DFT results

Calculations on trigonal Cd6TeSe5 (No. 157) with TM yield a volume of 29 Å³/atom. With AM05, we obtain for tetragonal Zr2GeTiO8 (No. 82) a volume of 11 Å³/atom. Calculations on rock-salt BeO with PBEsol yield a volume of 6 Å³/atom. When BeO (P63mc) is measured, the volume is 6.90 Å³/atom (diffraction). Calculations on V2WIn (P4/mmm) with HSE06 yield a volume of 16 Å³/atom. With MS0, we obtain for Pt4GeSi (P4/mmm) a volume of 16 Å³/atom. With r2SCAN, we obtain for orthorhombic Ti2NbN3 (No. 71) a volume of 10 Å³/atom. Calculations on Sr3CaSe8 (P2) with OFR2 yield a volume of 27 Å³/atom. Calculations on NbS (P-6m2) with OFR2 yield a volume of 15 Å³/atom. Experiment gives it a volume of 15.55 Å³/atom (diffraction). Calculations on cubic CdSe (No. 225) (-1.2% (110) biaxial strain) with AM05 yield a volume of 22 Å³/atom. As measured, unstrained CdSe (P63mc) has a volume of 28.05 Å³/atom (diffraction). With optPBE-vdW, we obtain for SnSi7 (R3) (+4.5% biaxial strain in the (0001) plane) a volume of 21 Å³/atom. Calculations on A15 Nb3Si (Pm-3n) with r2SCAN yield a volume of 17 Å³/atom. When Nb3Si (Pm-3m) is measured, the volume is 18.79 Å³/atom (diffraction). Calculations on orthorhombic CdMg3SeTe3 (No. 38) with PBEsol+D3(BJ) yield a volume of 31 Å³/atom.